DFT results

When V2Se5 (No. 139) is calculated with PET-MAD-S 1.6 (machine-learned potential), the lowest optical phonon at the zone centre (negative if imaginary) is 37.94 cm⁻¹.

When Al6N5P (No. 8) is calculated with DFT-r2SCAN (remark: doubtful), the hole mass (harmonic mean over directions) is 0.414 m_e.

We ran PET-OMat-S (machine-learned potential) on Cu2Mn3VO8 (No. 166) and found that its volume is 11 Å³/atom.

We ran DFT-PBEsol on Si11GeN16 (P1) (-2% uniaxial strain along [001]) and found that its energy relative to the unstrained cell is 4.441 meV/atom and its uniaxial stress, positive in tension is -6.501 GPa.

When V2O5 (No. 139) (under 7.5 GPa pressure) is calculated with PET-OMat-S (machine-learned potential), the volume is 15 Å³/atom. When V2O5 (Pmmn) at ambient pressure is measured, the volume is 12.80 Å³/atom (292 K, diffraction).

When WZrS2Te2 (No. 187) (+1.5% (0001) biaxial strain) is calculated with rVV10, the density of states within about 0.2 eV of the Fermi level is 0.566 states/eV per atom.

When a two-dimensional (2D) nanosheet of SbI3 (-0.8% in-plane biaxial strain) is calculated with DFT (LDA), the lowest optical phonon at the zone centre (negative if imaginary) is 29.92 cm⁻¹.

We ran PET-OMAD-S (machine-learned potential) on RhCuAl4 (No. 97) (+2.4% strain applied along the [001] axis) and found that its energy relative to the unstrained cell is 3.252 meV/atom and its uniaxial stress, positive in tension is 2.741 GPa.

When Pt4Ni4Ge3Si5 (No. 6) is calculated with DFT-PBEsol, the energy of formation is -0.6 eV/atom.

We ran PBE+D4 on InGa2AlO6 (No. 8) (-1.6% (001) biaxial strain) and found that its mean electron mass is 0.23 m_e.

We ran HSE06@PBE on Pb2AlTaO6 (No. 123) (-1% (001) biaxial strain) and found that its calculated smallest direct gap is 3.083 eV.

We ran PBE+D3 on Cd3HgSe2Te2 (No. 25) and found that its elastic Debye temperature is 147.4 K.

When Cu2CdSn (No. 187) is calculated with PET-OMat-S (machine-learned potential), the volume is 19 Å³/atom.

When Zr2Ga6C (No. 225) is calculated with PET-OMat-S (machine-learned potential), the lowest optical phonon at the zone centre (negative if imaginary) is -211.9 cm⁻¹.

When MgSn2O4 (No. 74) is calculated with DFT (LDA), the lattice constant a is 6.212 Å, the lattice constant b is 6.928 Å, the lattice constant c is 8.724 Å, the density is 5.763 g/cm³, the mean distance to the nearest neighbour is 2.084 Å and the shortest distance from Sn to another atom is 2.065 Å.

When 2H-BaMnO3 (No. 194) is calculated with DFT-PBEsol (remark: not the ground state), the largest spin moment on one atom is 2.681 μB. In experiments on BaMnO3 (P63/mmc), the ordered moment is 1.31 μB (for Mn, 1.7 K, neutron powder diffraction).